Simulation summary

Crystal, Symmetry, System, Method, Remark, Result, measured
orthorhombic RuVO₄, Cmmm, "(100)-oriented surface, thickness t = 13.0 Å", PBE, -, D(E) averaged from about 0.2 eV below to about 0.2 eV above E_F 0.564 states/eV per atom, -
monoclinic MgTiO₃, C2/m, "neutral O vacancy (V_{O}) (5-fold site), simulation box of 30 atoms", HSE06, -, computed maximum bandgap in the neighbourhood of the Fermi energy 2.913 eV; computed HOMO-LUMO gap 1.425 eV, "undoped MgTiO3 (geikielite, R-3): band gap = 3.7 eV"
tetragonal ordered Sr₀.₅Ca₀.₅F₂, P4/mmm, "Bi dopant on a Ca site (Bi_{Ca}), 1 out of 4", RPBE, -, net spin magnetisation per cell 1 μ_B; highest spin magnetic moment among all atomic sites 0.677 μ_B, -
monoclinic SbAs₇, Pm, -, PBE+D3(BJ), -, a-axis length 6.676 angstrom; b 3.851 angstrom; lattice constant c 7.198 angstrom, -
rhombohedral Co₃NiPd₄, R3̄m, -, EAM (force field), -, V/N 13.2 Å³/atom, -
trigonal FeCo₂, P3̄m1, "(0001)-oriented surface, thickness t = 6.2 Å", PBEsol, -, net spin moment 2.05 Bohr magnetons per atom, -
hexagonal Mn₃Sn, P6₃/mmc, "(0001)-oriented surface, thickness t = 6.4 Å", RPBE, -, work function 4.05 eV, -
trigonal Al₆PAs₅, P3m1, "Pb dopant on an Al site (Pb_{Al}) (site 5 of 6), 1 out of 18", revPBE, doubtful, net spin magnetisation per cell 0.141 μ_B; highest spin magnetic moment among all atomic sites 0.030 μ_B, -
Nb₂CSn MAX phase, P6₃/mmc, "neutral Nb vacancy (V_{Nb}), 32-atom supercell, referenced to the pure elements", r²SCAN, doubtful: it includes the strain energy of another functional's geometry, E_form 2.58 eV, -
rhombohedral Ca₂Pt₃O₈, R3̄m, -, PBE, -, m_e* 1.59 m_e, -
trigonal K₂TiF₆, P3̄m1, "(101̄0)-oriented surface, thickness t = 9.9 Å", r²SCAN, -, surface energy σ 0.25 J/m2, -
A15 Mo₃Pt, Pm3̄n, -, PBEsol, -, density 13.16 g/cm3; mean distance to the closest neighbouring atom 2.552 angstrom; a-axis length 4.957 angstrom; Pt–neighbour distance averaged over the 12 closest atoms 2.771 angstrom, a = 4.987 Å
rhombohedral ordered Ge₀.₅Sn₀.₅C, R3m, "(112̄0)-oriented surface, thickness t = 5.1 Å", PBEsol, -, D(E) averaged from about 0.2 eV below to about 0.2 eV above E_F 0.272 states/eV per atom, -
orthorhombic TaVO₅, Pmn2₁, "(100)-oriented surface, thickness t = 7.5 Å", PBEsol, -, conduction band minimum below the vacuum level 5.07 eV, -
tetragonal ZrNbCN, P4/mmm, "(110)-oriented surface, thickness t = 4.6 Å", rSCAN, -, computed electronic band gap 0.00 eV, -
rhombohedral TaS₂, R3̄m, "free-standing 2D crystal, 2L", PBE+D3(BJ), -, mean distance to the closest neighbouring atom 2.469 angstrom; separation of the outermost nuclei along the surface normal 9.049 angstrom; mean interlayer d-spacing 5.954 angstrom, -
cubic Th₃ScAs₄, Pm3̄m, -, PBEsol, -, V/N 25.3 Å³/atom, -
hexagonal ordered W₀.₅Mo₀.₅Se₂, P6̄m2, "neutral Mo vacancy (V_{Mo}), 24-atom supercell, referenced to the pure elements", PBE+rVV10L, doubtful: it includes the strain energy of another functional's geometry, E_form 5.05 eV, -
AlGa3N4, P3m1, -, PBEsol, -, m_e* 0.20 m_e, -
trigonal Co₉Pd₅, P3m1, -, PBEsol, -, formation energy per atom 0.09 eV per atom, -
trigonal ordered InSe₀.₅S₀.₅, P3m1, "free-standing 2D crystal, 3L", PBE+D3(BJ), -, computed min. direct gap 0.966 eV, -
tetradymite-type Sb₂SeTe₂, -, "free-standing 2D crystal, 2L", HSE06, -, computed electronic band gap 0.60 eV, "bulk Sb2SeTe2 (R-3m): band gap = 0.34 eV (296 K, optical transmission)"
3R graphite (C), -, -, HSE06, doubtful: the gap is so narrow that the bands may be crossed or inverted, computed electronic band gap 0.06 eV, C (phase not stated): band gap = 5.4 eV
CdZn5O6, R3, "neutral O vacancy (site 1 of 4), 24-atom cell, from the pure elements", SevenNet-l3i5 (machine-learned potential), -, E_form 4.24 eV, -